| crystal | symmetry | case | measured | theory | result |
|---|---|---|---|---|---|
| Pb<sub>4</sub>S<sub>5</sub>Sb<sub>2</sub>Te<sub>2</sub> | R-3m | uniaxial strain ∥ [1-100]: -0.8% | - | DFT-r2SCAN | orientationally averaged effective hole mass (harmonic average) 0.140 m_e |
| cubic CsPbBr3 | Pm-3m | +4.5% shear strain between [110] and [001] | unstrained CsPbBr3 (Pnma): hole mass 0.26 m_e (angle-resolved photoelectron spectroscopy) | DFT-PBEsol | orientationally averaged effective hole mass (harmonic average) 0.137 m_e; strain energy 1.007 meV atom⁻¹; shearing stress (τ) 0.179 GPa |